Q: What does r2SCAN give for the (100) surface of Ga6PAs5 (C2) (6.0 Å film)?
A: The IP is 5.36 eV.

Q: What does HSE06 give for the (100) ordered Mg0.4Cd0.6Te surface (#44) (slab thickness = 6.9 Å)?
A: The IP is 5.95 eV.

Q: What does r²SCAN+D3(BJ)-ATM give for a sheet of ZrS2 (R-3m) (3 layers)?
A: The IP is 6.77 eV.
As measured, ZrS2 (P-3m1) has an ionisation energy of 6.9 eV (single crystal, (001) face, photoemission threshold).

Q: What does HSE06 give for the (110) surface of PbPo (Fm-3m) (11.6 Å film)?
A: The IP is 4.70 eV.

Task: estimate the r2SCAN result for the (110) surface of In2TeS (Pmn21) (6.3 Å film).
Answer: IP 5.52 eV

Q: What does BEEF-vdW give for the (10-10) ordered PbSn2S1.5Se1.5 surface (#164) (slab thickness = 3.6 Å)?
A: The IP is 4.82 eV.

Task: estimate the mTASK result for the (010) BiLaO2Se surface (#11) (slab thickness = 4.1 Å).
Answer: IP 4.51 eV

Task: estimate the r2SCAN result for the (100) MoCuO4-III surface (slab thickness = 4.6 Å) (remark: not the ground state).
Answer: IP 5.55 eV

Q: What does optB88-vdW give for a 2D form of CuNiC4N4?
A: The IP is 6.40 eV.

Task: estimate the r2SCAN result for the (010) TlSrO2Br surface (#11) (slab thickness = 6.5 Å).
Answer: IP 5.56 eV

Q: What does r²SCAN+rVV10 give for the (110) HgBaKSb surface (#216) (slab thickness = 8.7 Å)?
A: The IP is 3.17 eV.

Q: What does HSE06 give for the (100) monoclinic HfO2 surface (slab thickness = 15.1 Å)?
A: The IP is 8.25 eV.

Q: What does HSE06 give for a thin film exposing the (010) face of NiRb2S2 (~11 Å thick, indexed on the ordered crystal's axes, outermost S replaced by O)?
A: The IP is 2.94 eV.

Q: What does r2SCAN give for the (100) AlGaSrSe4 surface (#125) (slab thickness = 11.5 Å)?
A: The IP is 6.29 eV.

Q: What does sX-LDA give for the (001) surface of AgAs2 (P21/c) (11.6 Å film)?
A: The IP is 5.21 eV.

Task: estimate the r2SCAN result for the (100) surface of GaAl4As4Sb (I-4m2) (8.2 Å film).
Answer: IP 5.19 eV

Task: estimate the r2SCAN result for the (100) ordered NaIn0.5Ga0.5Se2 surface (#82) (slab thickness = 16.8 Å).
Answer: IP 5.86 eV

Q: What does r2SCAN give for the (100) surface of GaAl2P2Sb (I-4m2) (10.0 Å film)?
A: The IP is 5.07 eV.

Task: estimate the mBEEF result for the (110) K2FrAs surface (#225) (slab thickness = 8.8 Å).
Answer: IP 2.56 eV

Q: What does r²SCAN+D3(BJ)-ATM give for the (100) orthorhombic AlAgO2 surface (slab thickness = 13.4 Å)?
A: The IP is 5.44 eV.

Task: estimate the r²SCAN+rVV10 result for the (001) surface of CoGeTe (Pbca) (16.5 Å film).
Answer: IP 5.09 eV

Task: estimate the PBE0@PBE result for a 2D form of ordered GaSe0.5S0.5 (#160) (2-layer slab) (remark: doubtful).
Answer: IP 6.25 eV

Q: What does PBEsol+D3(BJ) give for a thin film exposing the (001) face of BiCuO3 (roughly 13 angstroms thick, using the ordered phase's crystallographic axes)?
A: The IP is 5.26 eV.

Q: What does r2SCAN give for the (010) surface of SrPb4Se5 (Immm) (6.1 Å film)?
A: The IP is 4.46 eV.